{"formula": "Sr3Pt7Cu2", "sg": "R-3m", "xc": "r2SCAN", "computed band gap [eV]": 0.00}
{"formula": "LiTl4Np3Te8", "sg": "R-3m", "xc": "HSE06", "computed band gap [eV]": 0.00}
{"formula": "YBrCl2", "sg": "C2/m", "xc": "HSE06", "computed band gap [eV]": 5.33}
{"formula": "CaY2Cu4Ga2", "sg": "C2/m", "xc": "r2SCAN", "computed band gap [eV]": 0.00}
{"formula": "ZrTiO4", "sg": "I41md", "experimental value": "ZrTiO4 (alloy, Pbcn): band gap 3.65 eV (diffuse reflectance at room temperature)", "xc": "r2SCAN", "computed band gap [eV]": 2.75}
{"formula": "Cs2Li2GeO4", "sg": "P-1", "xc": "HSE06", "computed band gap [eV]": 5.32}
{"formula": "C5H5BO4", "sg": "P21/c", "xc": "HSE06", "computed band gap [eV]": 3.50}
{"formula": "C15H10ClNO2", "sg": "P-1", "xc": "HSE06", "computed band gap [eV]": 2.56}
{"formula": "Na6PbBr8", "sg": "Fm-3m", "xc": "r2SCAN+rVV10", "computed band gap [eV]": 4.07}
{"formula": "Rb3Np2VS6", "sg": "C2/m", "xc": "HSE06", "computed band gap [eV]": 1.22}
{"formula": "FeTi(PO4)2", "sg": "P21/m", "xc": "HSE06", "computed band gap [eV]": 2.09}
{"formula": "Ru2IrGa4", "sg": "I4/mmm", "xc": "r2SCAN", "computed band gap [eV]": 0.00}